First-principles data

PdSiSe (space group No. 29) | DFT-PBEsol | calculated density: 6.81 g/cm3
KSrRh4B4 (space group P4/mmm) | DFT-PBEsol | cell volume per atom: 16.6 Å³ per atom
ZnAu(CN)<sub>3</sub> (space group No. 46) | DFT-r2SCAN | cell volume per atom: 23.5 Å³ per atom
B33 HfPt (space group No. 63) | anisotropic Eliashberg theory in r2SCAN | superconducting transition temperature from anisotropic Eliashberg theory with the r2SCAN functional: 0.0 K
Nb<sub>2</sub>Sn (space group No. 63), element: Sn | r2SCAN, harmonic | r2SCAN rms vibrational amplitude of Sn per Cartesian direction at 298 K: 0.066 Å
CdSiO<sub>3</sub> (space group No. 148) | DFT-HSE06 | theoretical band gap E<sub>g</sub>: 4.18 eV; vs measured: CdSiO3 (P21/c): band gap = 5.1 eV (powder, 10 K, synchrotron UV-VUV luminescence excitation edge)
Nb<sub>2</sub>PN (space group No. 187) | r2SCAN+rVV10 | theoretical band gap E<sub>g</sub>: 0.00 eV
GeP<sub>3</sub> (space group No. 166) | isotropic Eliashberg theory in PBEsol | isotropic Eliashberg T<sub>c</sub>: 0.3 K
Cs<sub>2</sub>Mo<sub>3</sub>S<sub>3</sub> (space group No. 187) | r2SCAN+rVV10 | formation enthalpy: -0.89 eV per atom
LuScRuPt (space group F-43m) | phonons alone in r2SCAN, at 300 K | mean free path of conduction electrons at 300 K with the r2SCAN meta-GGA: 51.4 nm
AlTi3N2 (space group P63/mmc) | r2SCAN, for the best-conducting or the mean polarisation (remark: above a zero of ε1 at 0.60 eV that is too damped to count) | lowest plasmon excitation energy (polarization-averaged or polarized along the best-conducting direction): 15.86 eV
BaMgSnS<sub>4</sub> (space group No. 23) | r2SCAN+rVV10 | calculated density: 3.55 g/cm3 | cohesive energy per atom: 4.24 eV per atom